Simulation summary

compound	space group	case	functional	remark	result	lab value
HfSe2	Pa-3, cubic	-	r2SCAN+D3(BJ)	-	B0 99 GPa	-
Hf2VS2Se4	P-3m1, trigonal	-	v2-sregTM	-	calculated energy band gap 0.00 eV	-
FePtNi2	P4/mmm, tetragonal	-	PET-OMat-S (machine-learned potential)	-	volume per atom 12.4 A^3/atom	-
TiNi3	Fm-3m, cubic	-	DFT-LDA	-	volume per atom 11.1 A^3/atom	TiNi3 (P63/mmc): volume 11.67 Å³/atom (diffraction)
Hg2Ge2SeS	Pmm2	-	PET-OMat-S (machine-learned potential)	doubtful: it relaxed to a cell whose proportions differ from the given one's by over 8%	volume per atom 28.2 A^3/atom	-
Fe4IrPdGe2	P-4m2	-	HSE06 hybrid DFT	-	total magnetic moment per atom 1.51 Bohr magnetons per atom	-
Sc3Ag2Si4	C2/m	on the lattice of Sc3Cu2Si4	r2SCAN meta-GGA	-	density of states within about 0.2 eV of the Fermi energy 0.303 states/eV per atom	-
Ag5Cu3	P2/m, monoclinic	-	N12	-	formation energy from the elements 0.06 eV/atom	-